Calculations on Pd7In (I4/mmm) (uniaxially strained by +2% along [100]) with HSE06 yield a calculated band gap of 0.00 eV.
Calculations on Sn4SiGe3 (Cm) (uniaxially strained by +0.5% along [001]) with PBEsol yield an E_strain of 0.148 meV per atom and a uniaxial normal stress (compression negative) of 0.375 GPa.
Calculations on RbAuICl (R3m) with SevenNet-0 (machine-learned potential) yield a polycrystalline shear modulus in the Voigt-Reuss-Hill approximation of 0.77 GPa, a VRH Young's modulus of 2.21 GPa, a Poisson's ratio ν_H in the Hill approximation of 0.437, a longitudinal wave velocity of the polycrystalline aggregate of 1.389 km/s, a polycrystalline transverse sound velocity of 0.465 km/s and an elastic-constant Debye temperature T_D of 42.25 K.
With GW (G0W0 from r2SCAN), we obtain for CaCd2ZnSe4 (R3m) a calculated E_g^dir of 1.941 eV.
With PET-OMAD-S (machine-learned potential), we obtain for cubic CdSe (F-43m) (-1.2% equibiaxial strain in (110)) a V/N of 27.8 Å3/atom. Experimentally, unstrained CdSe (P63mc) has a volume of 28.05 Å³/atom (diffraction).
With HSE06, we obtain for Ti4NiAg (Cmmm) a bulk modulus B of 137 GPa.
Calculations on Sr2BiSbO6 (R-3) (at 2 GPa) with PBEsol yield a V/N of 14.5 Å3/atom.
With RPA@r2SCAN, we obtain for HfZrSi4C6 (Cm) an enthalpy of mixing ΔH_mix from the Imm2 end members HfSi2C3 and ZrSi2C3 of 0.130 meV per atom.
With PBEsol, we obtain for MgTiFe4 (F-43m) (remark: doubtful) a density of states within about 0.2 eV of the Fermi energy of 0.723 states/eV per atom, a degree of spin polarisation around E_F of 22.93 %, a polycrystalline shear modulus in the Voigt-Reuss-Hill approximation of 94.28 GPa, a VRH Young's modulus of 237.7 GPa, a C11 of 268.9 GPa and a C12 of 113.4 GPa.
Calculations on Ag3Sb (Pmmn) with MACE-MPA-0 (machine-learned potential) yield a formation energy per atom of 0.02 eV per atom. In experiments on it, the formation enthalpy is 1.13 kJ/mol (powder, EMF of galvanic cells).
With TASK, we obtain for KAuSe2 (P4/mbm) a calculated band gap of 1.31 eV.
Calculations on Y2S2Se (R-3m) with HSE06+D3(BJ) yield a V/N of 25.1 Å3/atom.